DFT results

* La2TiScO6 (P4/mmm): revPBE (remark: doubtful: it includes the strain energy of another functional's geometry) E_f -3.18 eV atom⁻¹
* BaSrCu2O4 (Amm2): MACE-MPA-0 (machine-learned potential) volume 16.0 Å3/atom
* CsCl-type YZn: r²SCAN volume 22.6 Å3/atom [experiment: volume 22.56 Å³/atom (diffraction)]
* W₂Rh₃Co₃ (Amm2), +3% uniaxial deformation along [001]: AM05 net magnetization 0.09 μB per atom
* RbTaO3 (Amm2): r2SCAN+D3(BJ)-ATM E_f -2.87 eV atom⁻¹
* Sr₂RuSnO₆ (P4/mbm): PBE average DOS within approximately ±0.4 eV of the Fermi level 0.269 states/eV per atom, spin polarization near the Fermi level -48.46 %, maximum spin magnetic moment on a single atom 1.390 μB, energy per atom referenced to the I4/m atomic arrangement -28.52 meV/atom
* BaPbZr₂O₆ (P4mm): PBEsol calculated minimum vertical band gap 3.428 eV
* rutile-type WO₂, (001) plane strained biaxially by +3%: LDA volume 11.3 Å3/atom [experiment: unstrained WO2 (P21/c): volume 11.09 Å³/atom (diffraction)]